GaNbF6 in P312, W dopant on a Nb site (W_Nb), 1 in 6 / DFT (PBEsol) / cell parameter a: 5.609 Å / c-axis lattice parameter: 5.453 Å / doped-site bond distance d_avg, averaged over the 6 nearest neighbours: 1.900 Å / per-atom volume change ΔV/V0: -0.255 %
Zr2CaTeO8 in Cmmm, P dopant on an O site (P_O) (next to 1 Ca, 1 O and 2 Zr), 12.5% P / DFT (r2SCAN) / cell parameter a: 6.702 Å / lattice parameter b: 8.092 Å / c-axis lattice parameter: 6.660 Å / doped-site bond distance d_avg, averaged over the 4 nearest neighbours: 2.770 Å / per-atom volume change ΔV/V0: 17.45 %
anatase TiO2 in I41/amd, Ag substituting for Ti, 1 in 10 / DFT (r2SCAN) / cell parameter a: 3.819 Å / c-axis lattice parameter: 9.570 Å / doped-site bond distance d_avg, averaged over the 6 nearest neighbours: 2.043 Å / per-atom volume change ΔV/V0: 2.017 %
NiCo7SiGe3 in Pm, Al dopant on a Ge site (Al_Ge) (site 3 of 3), 1 in 6 / DFT (PBEsol) / cell parameter a: 4.899 Å / lattice parameter b: 3.749 Å / c-axis lattice parameter: 7.116 Å / doped-site bond distance d_avg, averaged over the 10 nearest neighbours: 2.441 Å / per-atom volume change ΔV/V0: -0.253 %
wolframite-type MoNiO4, Co dopant on a Ni site (Co_Ni), 1 in 4 / DFT (r2SCAN) (remark: not the ground state) / cell parameter a: 4.581 Å / lattice parameter b: 5.670 Å / c-axis lattice parameter: 4.866 Å / doped-site bond distance d_avg, averaged over the 6 nearest neighbours: 2.052 Å / per-atom volume change ΔV/V0: 0.426 %
Ti5GeSi2 in Ama2, Mn dopant on a Ti site (Mn_Ti) (site 4 of 5), 1 in 20 / DFT (PBEsol) / cell parameter a: 5.093 Å / lattice parameter b: 7.463 Å / c-axis lattice parameter: 12.73 Å / doped-site bond distance d_avg, averaged over the 15 nearest neighbours: 2.951 Å / per-atom volume change ΔV/V0: -0.779 %
Hf2ZrSnSe8 in P3m1 / r2SCAN+D3(BJ) / cell parameter a: 3.777 Å / c-axis lattice parameter: 24.84 Å
Bi2Se2S in C2/m / HSE06+D3 / cell parameter a: 7.075 Å / lattice parameter b: 4.085 Å / c-axis lattice parameter: 9.996 Å / theoretical density: 7.191 g/cm3 / average nearest-neighbour interatomic distance: 2.858 Å / Se–neighbour distance averaged over the 3 closest atoms: 2.829 Å
Al4Ni3Co in Cmmm, Zn dopant on an Al site (Zn_Al), 12.5% Zn / DFT (PBEsol) / cell parameter a: 5.690 Å / lattice parameter b: 11.42 Å / c-axis lattice parameter: 2.854 Å / doped-site bond distance d_avg, averaged over the 8 nearest neighbours: 2.485 Å / per-atom volume change ΔV/V0: -0.255 %
Ni8Au in I4/mmm / DFT (PBEsol) / cell parameter a: 7.536 Å / c-axis lattice parameter: 3.533 Å
thortveitite-type Sc2Ge2O7, Re dopant on a Ge site (Re_Ge), 1 in 6 / hybrid DFT (HSE06) / cell parameter a: 6.501 Å / lattice parameter b: 8.793 Å / c-axis lattice parameter: 4.954 Å / doped-site bond distance d_avg, averaged over the 4 nearest neighbours: 1.893 Å / per-atom volume change ΔV/V0: 1.187 %
BiMgO3 in R3, Pb dopant on a Bi site (Pb_Bi) (site 1 of 2), 7.14% Pb / DFT (r2SCAN) / cell parameter a: 5.538 Å / c-axis lattice parameter: 14.22 Å / doped-site bond distance d_avg, averaged over the 6 nearest neighbours: 2.383 Å / per-atom volume change ΔV/V0: -0.124 %
Bi3Te2S in P-3m1, Cd substituting for Bi (next to 6 Te), 4.17% Cd / r2SCAN+D3(BJ) / cell parameter a: 4.312 Å / c-axis lattice parameter: 23.72 Å / doped-site bond distance d_avg, averaged over the 6 nearest neighbours: 3.048 Å / per-atom volume change ΔV/V0: -0.995 %
antiferrodistortive TiSrO3 / DFT (r2SCAN) / cell parameter a: 5.528 Å / c-axis lattice parameter: 7.839 Å [experiment: a = 5.507, c = 7.796 Å (50 K)]
Zn2PdNb, (110)-oriented film, about 8 Å thick (on the ordered crystal's own axes) / DFT (PBEsol) / cell parameter a: 4.059 Å / lattice parameter b: 7.110 Å / average nearest-neighbour interatomic distance: 2.623 Å / thickness d from the bottommost to the topmost atom: 6.190 Å
PbSe2 in Pa-3 / DFT (r2SCAN) / cell parameter a: 7.227 Å
CsGdMnSe3 in Cmcm / DFT (PBEsol) (remark: not the ground state) / cell parameter a: 4.187 Å / lattice parameter b: 15.73 Å / c-axis lattice parameter: 10.99 Å [experiment: a = 4.236, b = 15.761, c = 11.138 Å (153 K, diffraction, on the paper's own axes)]
Co2BaN2, (101)-oriented film, about 8 Å thick (on the ordered crystal's own axes) / DFT (PBEsol) / cell parameter a: 6.003 Å / lattice parameter b: 10.73 Å / average nearest-neighbour interatomic distance: 1.975 Å / thickness d from the bottommost to the topmost atom: 5.762 Å
Sb2Se3 in P21/m, P dopant on a Se site (P_Se) (site 3 of 3), 1 in 24 / DFT (r2SCAN) (remark: doubtful: the cells may differ in a second way, such as a distortion that only some of them made, so their differences needn't come from the stated change) / cell parameter a: 6.616 Å / lattice parameter b: 4.032 Å / c-axis lattice parameter: 11.39 Å / doped-site bond distance d_avg, averaged over the 5 nearest neighbours: 2.873 Å / per-atom volume change ΔV/V0: 1.007 %
Al2Pd4TiHf in P-6m2, Ga dopant on an Al site (Ga_Al), 1 in 8 / DFT (r2SCAN) / cell parameter a: 4.238 Å / c-axis lattice parameter: 8.385 Å / doped-site bond distance d_avg, averaged over the 6 nearest neighbours: 2.564 Å / per-atom volume change ΔV/V0: 0.006 %
Cu3Pd8 in C2/m / DFT (r2SCAN) / cell parameter a: 8.656 Å / lattice parameter b: 3.798 Å / c-axis lattice parameter: 9.752 Å / theoretical density: 11.16 g/cm3 / average nearest-neighbour interatomic distance: 2.685 Å / conventional unit-cell parameter β: 104.8 degrees
W2TiCr2N5 in P3m1, C dopant on a N site (C_N) (site 1 of 5), 1 in 20 / DFT (PBEsol) / cell parameter a: 2.798 Å / c-axis lattice parameter: 13.49 Å / doped-site bond distance d_avg, averaged over the 6 nearest neighbours: 2.103 Å / per-atom volume change ΔV/V0: 0.180 %
HfLa2O5 in C2/c / hybrid DFT (HSE06) / cell parameter a: 11.73 Å / lattice parameter b: 5.611 Å / c-axis lattice parameter: 7.868 Å / conventional unit-cell parameter β: 110.4 degrees
InPd in Pm-3m, Sb dopant on an In site (Sb_In), 1 in 16 / DFT (r2SCAN) / cell parameter a: 3.278 Å / doped-site bond distance d_avg, averaged over the 8 nearest neighbours: 2.873 Å / per-atom volume change ΔV/V0: 0.999 %